At the GGA-PBEsol level, ordered Mg<sub>0.4</sub>Hg<sub>0.6</sub>Te (I-4m2, tetragonal) (remark: without LO-TO splitting) shows a top optical phonon of 269 cm⁻¹.

At the HSE level, GaIn<sub>2</sub>As<sub>3</sub> (Cmc2<sub>1</sub>, orthorhombic) shows a theoretical smallest direct gap of 0.600 eV.

At the PET-OMat-S (machine-learned potential) level, ordered Sc<sub>0.75</sub>In<sub>0.25</sub>N (Pm-3m, cubic) (at 1.5 gigapascals) shows a volume of 11.8 Å³ per atom.

At the HSE level, GaTi<sub>3</sub>N<sub>4</sub> (Pm-3m, cubic) shows a theoretical band gap of 0.00 eV.

At the r²SCAN level, GaZn<sub>2</sub>LaGe (Imm2, orthorhombic) shows a volume of 19.6 Å³ per atom.

At the HSEsol level, GaCuBaGe<sub>2</sub> (I-4m2, tetragonal) (cell parameters taken from BaAgGaGe<sub>2</sub>) shows a theoretical band gap of 0.00 eV.

According to r2SCAN+rVV10, Hf3Ru2Fe (P4/mmm) has an energy of formation of -0.62 eV per atom.

According to DD-r2SCANH, Zn<sub>5</sub>MgSe<sub>6</sub> (P3m1, trigonal) has a theoretical smallest direct gap of 3.023 eV.

At the vdW-DF-cx level, BiTeF (P3m1, trigonal) (remark: doubtful) shows a mean electron mass of 0.21 electron masses.

According to HSE, PtCu<sub>2</sub>Ag (P-6m2, hexagonal) has a theoretical band gap of 0.00 eV.

At the PET-OMat-S (machine-learned potential) level, Zr<sub>2</sub>TaSiC<sub>4</sub> (P3m1, trigonal) (at 4.5 gigapascals) shows a lowest optical phonon at the zone centre (negative if imaginary) of 71.20 cm⁻¹.

At the PET-OMat-S (machine-learned potential) level, Zn<sub>3</sub>BeS<sub>4</sub> (P-43m, cubic) shows an energy of formation of -0.86 eV per atom.

At the r2SCAN+SOC level, Pt<sub>2</sub>Nb<sub>2</sub>Sr (I4/mmm, tetragonal) shows an energy of formation of -0.39 eV per atom.

According to r2SCAN+D3(BJ), SiP (R-3m) (at 1.5 GPa) has a theoretical band gap of 0.35 eV. Experimentally, SiP (Cmc21) at ambient pressure has a band gap of 1.71 eV.

At the GGA-PBEsol level, ZnCdMg<sub>2</sub>Se<sub>2</sub>S<sub>2</sub> (Cm, monoclinic) shows a mean electronic relative permittivity of 5.526 and a long-wavelength refractive index (mean over directions) of 2.351.

At the GGA-PBEsol level, VTl<sub>2</sub>F<sub>6</sub> (Fm-3m, cubic) (+1.6% strain applied along the [111] axis) (remark: doubtful: the average over energy may be far from the value at the Fermi level itself, and can even change the other way) shows a density of states within about 0.2 eV of the Fermi level of 0.871 states/eV per atom.

According to GGA-PBEsol, Cu3Au-type Ni<sub>3</sub>Mn has a lowest optical phonon at the zone centre (negative if imaginary) of 223.5 cm⁻¹.

At the HSE level, Zr3In (P63/mmc) shows an energy of formation of -0.26 eV per atom.

According to BLYP, In<sub>3</sub>Ir<sub>2</sub>TiZr<sub>2</sub> (Amm2, orthorhombic) (remark: doubtful: it includes the strain energy of another functional's geometry) has an energy of formation of -0.51 eV per atom.

At the BLYP level, TaLiNa<sub>2</sub>O<sub>4</sub> (Cm, monoclinic) (remark: doubtful) shows a hole mass (harmonic mean over directions) of 1.845 m_e.

At the PBEsol+D3(BJ) level, ordered RbCl<sub>0.25</sub>Br<sub>0.75</sub> (Pm-3m, cubic) shows a lowest optical phonon at the zone centre (negative if imaginary) of 30.02 cm⁻¹.

At the HSE level, gallium oxide (R-3, rhombohedral) shows a theoretical smallest direct gap of 4.851 eV. When Ga2O3 (β, C2/m) is measured, the smallest direct gap is 4.9 eV (ARPES).

At the HSE level, AlAg<sub>2</sub>BaS<sub>4</sub> (I222, orthorhombic) shows an energy of formation of -1.04 eV per atom.

At the HSE level, zircon-type gadolinium vanadate shows a largest spin moment on one atom of 6.949 μB.

According to PET-OMat-S (machine-learned potential), Ga<sub>4</sub>HgP<sub>4</sub>Te (R3m, rhombohedral) has an energy of formation of -0.28 eV per atom.

At the r²SCAN level, V<sub>2</sub>LuYO<sub>8</sub> (I-4, tetragonal) shows a static permittivity of 15.8.

According to MACE-MPA-0 (machine-learned potential), Sc<sub>3</sub>SeP<sub>2</sub> (Immm, orthorhombic) (remark: without LO-TO splitting) has a top optical phonon of 312 cm⁻¹.

At the r2SCAN+D3(BJ) level, SnTi<sub>2</sub>AsTe<sub>2</sub> (P-4m2, tetragonal) shows a volume of 20.8 Å³ per atom.

At the GGA-PBEsol level, PtRbCsH<sub>2</sub> (R3m, rhombohedral) shows a lowest optical phonon at the zone centre (negative if imaginary) of 52.67 cm⁻¹, a mean electronic relative permittivity of 3.457, a long-wavelength refractive index (mean over directions) of 1.859 and a birefringence (extraordinary less ordinary index) of -0.088.

According to HSE, BiCoSe (Pmn2<sub>1</sub>, orthorhombic) has a lowest optical phonon at the zone centre (negative if imaginary) of 88.79 cm⁻¹.

According to r²SCAN, FeMoAl (P-3m1) (remark: not the ground state) has a volume of 13.8 Å³ per atom.

At the RS-DDH level, BiSbSTe<sub>2</sub> (Cm, monoclinic) (+2% strain applied along the [010] axis) shows a theoretical smallest direct gap of 0.522 eV.